Simulation summary

[r2SCAN] stannite SnCdCu2Se4 (space group I-42m), +3% uniaxial deformation along [001]: theoretical band gap = 0.00 eV; vs experiment: unstrained SnCdCu2Se4 (I-42m): band gap 0.96 eV
[r2SCAN] Ag4Rh (space group I4/m), +1.2% uniaxial deformation along [001]: lowest optical phonon at the zone centre (negative if imaginary) = 106.2 cm⁻¹
[PBEsol] AuCuGa2O4 (space group P-6m2) (remark: without LO-TO splitting): highest zone-center phonon = 728 cm⁻¹
[r2SCAN] ordered Mg0.5Cd0.5O (space group R-3m): long-wavelength refractive index (mean over directions) = 2.045, birefringence (extraordinary less ordinary index) = 0.035
[revTPSS] Al2CuRu (space group R3m), in the unit cell of AgCuAl2 (remark: doubtful): mean Fermi velocity = 4.482 10⁵ m/s
[PBEsol] Y2ScInN4 (space group Cmmm): bulk modulus = 177 GPa
[PBEsol] TiTaGe (space group I4/mmm): lowest optical phonon at the zone centre (negative if imaginary) = 83.84 cm⁻¹
[HSE06] ScMgNO (space group P4/mmm), -2.4% uniaxial deformation along [001]: theoretical smallest direct gap = 1.997 eV